Simulation summary

Within DFT (PBEsol), LaRh<sub>2</sub>Zn<sub>3</sub> [No. 191] (under uniaxial strain of +2% in the [1-100] direction) is found to have a wavenumber of the lowest-lying optical phonon at the Brillouin zone centre (negative if imaginary) of 85.68 1/cm.
Within revTPSS, LaZnAl [No. 129] is found to have a volume of 22.2 A^3/atom.
Within r²SCAN+D3(BJ), Sr<sub>3</sub>Ga<sub>3</sub>Ge<sub>2</sub>SbO<sub>14</sub> [No. 150] (+1.5% biaxial strain parallel to (0001)) (remark: without LO-TO splitting) is found to have a highest phonon wavenumber at q = 0 (without LO–TO splitting) of 828 1/cm.
Within MACE-MPA-0 (machine-learned potential), LaEr<sub>2</sub>Tl [No. 123] is found to have a formation energy from the elements of -0.18 eV atom⁻¹.
HfZr3In2 [P-3m1] was studied in PET-OMat-S (machine-learned potential) (remark: without LO-TO splitting), where its highest phonon wavenumber at q = 0 (without LO–TO splitting) equals 192 1/cm.
Pb<sub>2</sub>CdSn<sub>2</sub>S<sub>5</sub> [No. 166] was studied in DFT-LDA, where its volume equals 23.0 A^3/atom.
Pb<sub>2</sub>SnS<sub>2</sub>Te [No. 164] was studied in HSE06 hybrid DFT, where its computed minimum direct energy gap equals 0.598 eV.
Within r2SCAN meta-GGA, Te [No. 152] (under 0.5 GPa pressure) is found to have an elastic stiffness c33 of 67.61 GPa, an elastic stiffness c44 of 28.82 GPa, a VRH Poisson's ratio of 0.228, a longitudinal sound velocity v<sub>l</sub> (polycrystalline) of 2.559 km/s, an isotropic aggregate V<sub>S</sub> of 1.518 km/s and a Debye temperature from elastic constants of 153.1 K. Measurements on Te (P3121) at ambient pressure find a Debye temperature of 153 K (low temperature limit). Measurements on Te (P3221) at ambient pressure find a transverse speed of sound of 1.41 km/s (polycrystal, 98% dense, ultrasonic pulse-echo). Measurements on Te (hexagonal, P3121) at ambient pressure find a Poisson's ratio of 0.33 and a longitudinal speed of sound of 2610 m/s, or 2.61 km/s (293 K). Measurements on Te (trigonal, P3121) at ambient pressure find a C33 of 70 GPa (single crystal) and a C44 of 32.7 GPa (single crystal, 298 K).
SnSi<sub>7</sub> [No. 115] (-0.5% biaxial strain parallel to (001)) was studied in rVV10, where its strain energy equals 0.537 meV/atom and its average in-plane stress (σ<sub>xx</sub> + σ<sub>yy</sub>)/2 (tensile > 0) equals -0.730 GPa.
Within PET-OMat-S (machine-learned potential), TaNb<sub>3</sub>Sn<sub>2</sub> [No. 38] (remark: without LO-TO splitting) is found to have a highest phonon wavenumber at q = 0 (without LO–TO splitting) of 208 1/cm.
Within optB88-vdW, Co<sub>2</sub>HfSi<sub>2</sub> [No. 139] (+1.5% biaxial strain parallel to (100)) is found to have a volume of 13.6 A^3/atom.
Within HSE06 hybrid DFT, RuSn<sub>2</sub> [No. 140] (+2% biaxial strain parallel to (110), zero out-of-plane strain) is found to have a wavenumber of the lowest-lying optical phonon at the Brillouin zone centre (negative if imaginary) of 81.63 1/cm.
MnGaSn [No. 107] was studied in DFT (PBEsol) (remark: not the ground state; without LO-TO splitting), where its highest phonon wavenumber at q = 0 (without LO–TO splitting) equals 225 1/cm.
Within rSCAN, Sc<sub>2</sub>TeSe [No. 187] (under uniaxial strain of +4.5% in the [0001] direction) is found to have a volume of 23.2 A^3/atom.
Within DFT (PBEsol), ReO3-type CaHfF<sub>6</sub> is found to have a computed minimum direct energy gap of 7.540 eV.
Within DFT (PBEsol), YAu3P [P4mm] is found to have a volume of 18.9 A^3/atom.
Al<sub>4</sub>NAs<sub>2</sub>P [No. 82] was studied in RPA@r²SCAN, where its formation energy from the elements equals -0.79 eV atom⁻¹.
Within OFR2, Ti2Nb3 [R-3m] (on the lattice of Ti2W3) is found to have a density of electronic states g(E) within roughly 0.2 eV on either side of the Fermi level of 1.411 states/eV per atom.
Within rev-vdW-DF2, Sr<sub>2</sub>CdAgIn<sub>2</sub> [No. 8] is found to have a computed electronic band gap of 0.00 eV.
Ga<sub>4</sub>PAs<sub>2</sub>Sb [No. 121] (fixed Al<sub>4</sub>PAs<sub>2</sub>Sb cell) was studied in HSE06 hybrid DFT, where its computed electronic band gap equals 1.22 eV.
Within DFT (PBEsol), ZnCd2O3 [Cmc21] is found to have a computed electronic band gap of 0.00 eV.
Mg<sub>3</sub>BeSe<sub>2</sub>Te<sub>2</sub> [No. 160] was studied in DFT (PBEsol), where its volume equals 26.8 A^3/atom.
YScSe2 [R3m] was studied in r2SCAN meta-GGA (remark: doubtful), where its ab-plane electron-phonon resistivity at 300 K equals 51.13 μΩ cm, its phonon-limited electrical resistivity ρ<sub>c</sub> at 300 K equals 98.45 μΩ cm, its electron-phonon coupling strength λ equals 0.169 and its electronic MFP λ<sub>e</sub> (T = 300 K) equals 9.460 nm.
Within HSE06+BSE, CsCaCO<sub>3</sub>F [No. 187] is found to have a binding energy of the first direct exciton of 1.855 eV and an index of refraction at 589 nm (excitons included) of 1.726.
Within vdW-DF-cx, WMoPt<sub>2</sub> [No. 139] (fixed WMoRh<sub>2</sub> cell) is found to have a density of electronic states g(E) within roughly 0.2 eV on either side of the Fermi level of 0.902 states/eV per atom and a ⟨v<sub>F</sub>⟩ of 3.800 10⁵ m/s.
Cd<sub>2</sub>HgZn<sub>3</sub>Te<sub>6</sub> [No. 156] was studied in PET-OMat-S (machine-learned potential), where its G<sub>Hill</sub> equals 16.10 GPa, its VRH-averaged elastic modulus E equals 42.17 GPa, its elastic stiffness c11 equals 57.92 GPa, its elastic stiffness c12 equals 28.31 GPa, its elastic stiffness c13 equals 22.13 GPa and its elastic stiffness c33 equals 71.82 GPa.
TiHfTaGe6 [P2] was studied in SevenNet-0 (machine-learned potential), where its G<sub>Hill</sub> equals 46.43 GPa, its VRH-averaged elastic modulus E equals 123.3 GPa, its Γ-point frequency of the computational cell's topmost phonon branch equals 231.1 1/cm, its excess enthalpy over a mechanical mixture of C222 TiTa<sub>2</sub>Ge<sub>6</sub> and C222 TiHf<sub>2</sub>Ge<sub>6</sub> equals 0.988 meV/atom, its VRH Poisson's ratio equals 0.328 and its longitudinal sound velocity v<sub>l</sub> (polycrystalline) equals 4.412 km/s.
TiVZn<sub>4</sub> [No. 123] was studied in DFT (PBEsol), where its wavenumber of the lowest-lying optical phonon at the Brillouin zone centre (negative if imaginary) equals 100.4 1/cm, its ab-plane electron-phonon resistivity at 300 K equals 13.14 μΩ cm, its phonon-limited electrical resistivity ρ<sub>c</sub> at 300 K equals 26.46 μΩ cm, its electron-phonon coupling strength λ equals 0.306 and its electronic MFP λ<sub>e</sub> (T = 300 K) equals 7.650 nm.
Mn [Fm-3m] was studied in DFT (PBEsol), where its volume equals 10.4 A^3/atom. In the lab, Mn (I-43m) shows a volume of 12.20 Å³/atom (diffraction).
GaAlTe<sub>2</sub>Se [No. 9] was studied in r²SCANh+SOC, where its excess enthalpy over a mechanical mixture of Cc GaAlSe<sub>3</sub> and Cc GaAlTe<sub>3</sub> equals 2.331 meV/atom.
Within DSH, AgZn<sub>3</sub>InS<sub>5</sub> [No. 1] (under 1 GPa pressure) is found to have a computed electronic band gap of 3.03 eV.
Cu<sub>2</sub>Ag [No. 227] (fixed Cu<sub>2</sub>In cell) was studied in SCAN, where its density of electronic states g(E) within roughly 0.2 eV on either side of the Fermi level equals 0.312 states/eV per atom.